Simulation summary

formula & symmetry & system & theory & remark & result & experiment \\
\hline
half-Heusler TaIrGe & - & -2% (110) biaxial strain & PET-MAD-S 1.6 (machine-learned potential) & - & strain-induced change in total energy 15.33 meV/atom; mean biaxial stress (tension positive) -7.187 GPa & - \\
Y3LuB4 & Cm & - & MACE-MPA-0 (machine-learned potential) & without LO-TO splitting & maximum zone-center phonon frequency (no LO-TO splitting) 902 cm-1 & - \\
WAl$_2$Cu & P4/mmm & - & DFT-HSE06 & - & DOS within ~0.2 eV of E$_F$ 0.385 states/eV per atom & - \\
MgCd$_2$Zn$_4$O$_7$ & Cm & -1% (001) biaxial strain & optB88-vdW & - & calculated minimum direct energy gap 0.949 eV & - \\
Zr2Si & P-62m & - & OFR2 & - & DOS within ~0.2 eV of E$_F$ 0.726 states/eV per atom & - \\
Sr4MnCuO6 & C2/m & - & PBEsol+SOC & - & magnetic moment per atom 0.33 μ_B/atom & - \\
CaY$_3$Pt$_4$Zn$_2$ & C2 & - & GAM & - & volume per atom 21.7 A^3/atom & - \\
In$_2$GaAs$_3$ & Imm2 & - & DFT-PBEsol & - & volume per atom 26.2 A^3/atom & - \\
Nb4ZnGeC2 & P-6m2 & - & PET-OMat-S (machine-learned potential) & - & bulk modulus B 163 GPa & - \\
Bi2O2S & Pnnm & +0.5% uniaxial strain along [001] & DFT-HSE06 & - & calculated minimum direct energy gap 2.084 eV & - \\
BaSbAs & Amm2 & under 1.5 GPa pressure & vdW-DF & doubtful & DOS within ~0.2 eV of E$_F$ 0.302 states/eV per atom & - \\
cubic spinel ZnGa$_2$O$_4$ & - & +3% [110] uniaxial strain, lateral dimensions fixed & SevenNet-0+D3(BJ) (machine-learned potential) & - & lowest zone-center optical phonon frequency (negative if imaginary) 108.9 cm-1 & - \\
Mg$_2$LaPt$_2$ & I4/mmm & - & PET-OMat-S (machine-learned potential) & - & lowest zone-center optical phonon frequency (negative if imaginary) 70.94 cm-1 & - \\
MgCd$_2$Zn$_3$Te$_6$ & P3m1 & - & DFT-r2SCAN & - & calculated band gap 1.39 eV & - \\
Sc$_6$Tl$_2$InS$_3$ & C2/m & - & DFT-r2SCAN & - & enthalpy of formation -1.31 eV atom⁻¹ & - \\
Ba2Pd3Ga & Pmm2 & - & DFT-PBEsol & - & volume per atom 25.3 A^3/atom & - \\
YGaCO & R-3m & -4.5% uniaxial strain parallel to [1-100] & DFT-r2SCAN & - & cell parameter along the c axis 31.76 Å; calculated density 5.814 g/cm³; average nearest-neighbor distance 2.065 Å; smallest first-neighbour distance of oxygen 1.933 Å; longest center-to-vertex distance in the O coordination polyhedron 1.933 Å; average strain perpendicular to the loading direction 1.115 % & - \\
Tl$_2$PdCl$_3$Br & Amm2 & -0.8% uniaxial strain parallel to [001] & DFT-r2SCAN & - & strain-induced change in total energy 0.104 meV/atom; uniaxial stress σ (positive in tension) -0.130 GPa & - \\
Cs$_2$MoF$_5$ & P4/mmm & - & PET-OMat-S (machine-learned potential) & not the ground state & volume per atom 24.6 A^3/atom & - \\
Na$_2$ZnSiTe$_4$ & I-4 & - & DFT-r2SCAN & - & calculated density 4.106 g/cm³; average nearest-neighbor distance 2.691 Å; a-axis length 7.161 Å; cell parameter along the c axis 10.25 Å; mean distance d$_{avg}$ of the 2 nearest atoms from the Te site 2.580 Å & - \\
MgSO4 & I41/amd & - & DFT-PBEsol & - & lowest zone-center optical phonon frequency (negative if imaginary) 99.04 cm-1; Tr(κ$_L$)/3 at 300 K 3.547 W/mK; phonon thermal conductivity perpendicular to the c-axis at 300 K 3.390 W/mK; lattice thermal conductivity parallel to c (300 K) 3.862 W/mK; κ$_l$,avg (300 K, no isotope scattering) 3.573 W/mK & - \\
Li$_2$MgSnSe$_4$ & P2/m & - & HISS & - & calculated band gap 0.92 eV & Li2MgSnSe4 (orthorhombic diamond-like, Pmn21): band gap = 2.62 eV (powder, 300 K, UV-vis-NIR diffuse reflectance) \\
beta-Si$_3$N$_4$ & - & +3.38% shear deformation between [0001] and [11-20] & DFT-PBEsol & without LO-TO splitting & maximum zone-center phonon frequency (no LO-TO splitting) 1040 cm-1 & unstrained Si3N4 (P63/m): highest zone-centre phonon = 1047 cm⁻¹ (Raman) \\
Ag$_2$AuCu & P4/mmm & - & OFR2 & doubtful: it includes the strain energy of another functional's geometry & enthalpy of formation 0.03 eV atom⁻¹ & - \\